Simulation summary

At the MS1 level, Ag4SnSb (P4/mmm, No. 123) shows a mean density of states in a window of roughly ±0.2 eV centred on E_F of 0.323 states/eV per atom.
At the WC level, a (110)-oriented surface of CaLa (P4/nmm, No. 129) (7.9 Å film) shows a mean density of states in a window of roughly ±0.2 eV centred on E_F of 1.488 states/eV per atom.
At the HSE06+D3(BJ) level, C3N (Cmmm, No. 65) shows a calculated occupied-unoccupied gap of 0.161 eV.
At the MACE-MPA-0 (machine-learned potential) level, Sc4TaN5 (Immm, No. 71) shows a shear modulus (VRH average) of 169.0 GPa, a Young's modulus E in the Hill approximation of 408.7 GPa, a ν_VRH of 0.209, a longitudinal acoustic velocity (polycrystalline average) of 8.459 km/s, a transverse elastic wave velocity in the polycrystal of 5.131 km/s and a Debye temperature from elastic constants of 755.8 K.
According to HSEsol, a (110)-oriented surface of eta-Mn3N2 (4.0 Å film) (remark: not the ground state) has a net magnetic moment μ of 2.6 μB per atom.
According to r2SCAN+rVV10, Al substituting for Ga (next to 8 Ga, 2 La and 2 Sc) in LaScGa6 (P4/mmm) (1 in 24) has a mean density of states in a window of roughly ±0.4 eV centred on E_F of 0.416 states/eV per atom.
According to HSE06, a neutral missing phosphorus atom (next to 2 Al and 2 Ga) in Ga3AlP2Sb2 (Amm2, No. 38) (32-atom cell) has a calculated largest eigenvalue gap in the neighborhood of the Fermi level of 0.207 eV and a calculated occupied-unoccupied gap of 0.000 eV.
According to rVV10, Bi substituting for Se (next to 1 Pt and 2 Sn) in VSn2PtSe8 (P2/m) (1 in 16) has a substitutional energy of 0.6 eV.
According to PET-OMat-S+D3(BJ) (machine-learned potential), PbCdI4 (C2/m) (remark: without LO-TO splitting) has a highest-frequency Γ mode without LO–TO splitting of 123 1/cm.
At the PBEsol level, a chromium-on-cobalt substitution in Na2CoSe2 (Ibam, No. 72) (1 in 6) (remark: not the ground state) shows a mean density of states in a window of roughly ±0.4 eV centred on E_F of 0.645 states/eV per atom, a DOS spin polarization near E_F of -43.93 %, a M_tot per cell of 12.91 Bohr magnetons and a highest spin magnetic moment among all atomic sites of 2.064 Bohr magnetons.
At the BEEF-vdW level, a lutetium-on-lanthanum substitution (15-fold site) in La3Cu (Pnma, No. 62) (1 in 24) (remark: doubtful: it includes the strain energy of another functional's geometry) shows a substitutional energy of 0.1 eV.
At the HSE06 level, a (11-20)-oriented surface of TlBr (P6_3/mmc, No. 194) (11.2 Å film) shows a calculated smallest direct gap of 3.083 eV. When bulk TlBr (Pm-3m) is measured, the smallest direct gap is 3.05 eV (optical).
At the r2SCAN+rVV10 level, a (110)-oriented surface of Nb2IrPd (P4/mmm, No. 123) (4.0 Å film) shows a workfunction of 4.3 eV.
According to PBEsol+DMFT, MnFe3Ni (Fmm2, No. 42) has a largest lasting magnetic moment of any d shell in the paramagnetic regime of 1.828 Bohr magnetons and a highest instantaneous on-site magnetic moment of the d electrons of 2.579 Bohr magnetons.
According to MACE-MPA-0 (machine-learned potential), a neutral oxygen interstitial defect in YInSe2 (R3m, No. 160) (28-atom cell, from the pure elements) has a ΔE_f of -2.6 eV.
At the r2SCAN+D3(BJ) level, P substituting for N in Ca3GaN (Pm-3m) (1 in 7) shows a substitutional energy of 0.9 eV.